{"compound": "Ag5SbO4Se", "space_group": "P4/nmm", "method": "SevenNet-l3i5 (machine-learned potential)", "ΔHf [eV/atom]": -0.44}
{"compound": "trirutile nickel tantalate", "method": "rSCAN", "remark": "doubtful: it includes the strain energy of another functional's geometry", "ΔHf [eV/atom]": -2.73}
{"compound": "triclinic Ga₂HgO₂Se₂", "space_group": "P1", "method": "HSE06", "remark": "doubtful: it includes the strain energy of another functional's geometry", "ΔHf [eV/atom]": -0.98}
{"compound": "orthorhombic V-Cr-Ru compound V₆CrRu", "space_group": "Cmmm", "method": "LDA", "remark": "doubtful: it includes the strain energy of another functional's geometry", "ΔHf [eV/atom]": -0.17}
{"compound": "NbWMoSe6", "space_group": "Cm", "method": "optB86b-vdW", "remark": "doubtful: it includes the strain energy of another functional's geometry", "ΔHf [eV/atom]": -0.69}
{"compound": "tetragonal AsCu₃S₄", "observed": "AsCu3S4 (Pmn21): formation enthalpy -172.2 kJ/mol (powder, 298 K, EMF)", "method": "HSE06", "remark": "doubtful: it includes the strain energy of another functional's geometry", "ΔHf [eV/atom]": -0.28}
{"compound": "tetragonal barium lead oxide Ba₄PbO₅", "space_group": "I4", "method": "PBEsol", "remark": "doubtful", "ΔHf [eV/atom]": -2.27}
{"compound": "orthorhombic Ta-W-Sn compound TaW₂Sn", "space_group": "Ama2", "method": "AM05", "remark": "doubtful: it includes the strain energy of another functional's geometry", "ΔHf [eV/atom]": 0.12}
{"compound": "V5W3Pd4", "space_group": "I4mm", "system": "I4mm order with 33% unlike pairs", "method": "r2SCAN+SOC", "remark": "doubtful: it includes the strain energy of another functional's geometry", "ΔHf [eV/atom]": -0.07}
{"compound": "trigonal cesium lead indium chloride CsPbInCl₆", "space_group": "P312", "method": "PBEsol", "ΔHf [eV/atom]": -1.41}
{"compound": "trigonal W-Ni-Rh-Al compound W₄NiRhAl₆", "space_group": "P-3m1", "method": "LDA", "remark": "doubtful: it includes the strain energy of another functional's geometry", "ΔHf [eV/atom]": -0.31}
{"compound": "Zn3InAlS6", "space_group": "R3", "method": "PBEsol", "ΔHf [eV/atom]": -0.80}
{"compound": "tetragonal Hf-Pd-Mn compound HfPdMn", "space_group": "I4mm", "method": "PBEsol", "remark": "not the ground state", "ΔHf [eV/atom]": -0.27}
{"compound": "rhombohedral potassium rhodium sulfide KRhS₂", "space_group": "R3m", "method": "PET-OMAD-S (machine-learned potential)", "ΔHf [eV/atom]": -0.82}
{"compound": "SrAg3", "space_group": "R-3m", "method": "MACE-MPA-0 (machine-learned potential)", "ΔHf [eV/atom]": -0.21}
{"compound": "monoclinic zirconium tungsten tin sulfide ZrWSnS₆", "space_group": "Cm", "method": "rev-vdW-DF2", "ΔHf [eV/atom]": -0.90}
{"compound": "rhombohedral Mg-In compound Mg₂In₃", "space_group": "R-3m", "method": "SevenNet-0 (machine-learned potential)", "ΔHf [eV/atom]": -0.05}
{"compound": "In2Al5As4P3", "space_group": "R3m", "method": "PBEsol", "ΔHf [eV/atom]": -0.38}
{"compound": "monoclinic cesium titanium vanadium fluoride Cs₄TiVF₁₀", "space_group": "C2/m", "method": "PBEsol", "ΔHf [eV/atom]": -3.00}
{"compound": "monoclinic STeV", "space_group": "P2/m", "system": "FM state", "method": "r2SCAN+D3(BJ)", "ΔHf [eV/atom]": -0.76}
{"compound": "Au2AgCu2In2", "space_group": "C2/m", "method": "r2SCAN", "ΔHf [eV/atom]": -0.07}
{"compound": "CrHf2Pd", "space_group": "Fm-3m", "method": "PET-OMat-S (machine-learned potential)", "ΔHf [eV/atom]": -0.23}
{"compound": "monoclinic ordered CuGaS₀.₅Te₁.₅", "space_group": "Pc", "system": "P1 configuration, 42% heteroatomic pairs", "method": "r2SCAN", "ΔHf [eV/atom]": -0.40}
{"compound": "trigonal calcium manganese bismuth oxide Ca₃MnBi₂O₉", "space_group": "P-3m1", "method": "HSE06", "ΔHf [eV/atom]": -1.72}